DFT results

| Formula | System | Theory | Lattice constant a [Å] | Lattice constant b [Å] | Lattice constant c [Å] | Density [g/cm³] | Mean distance to the nearest neighbour [Å] | Shortest distance from Si to its first shell of neighbours [Å] | experiment |
|---|---|---|---|---|---|---|---|---|---|
| orthorhombic iridium monosilicide | at 10 gigapascals | r2SCAN | 5.508 | 3.153 | 6.266 | 13.45 | 2.390 | 2.390 | IrSi (Pnma): a = 5.546 Å (powder, on the paper's own axes); IrSi (Pnma) at ambient pressure: density = 13.1 g/cm³ |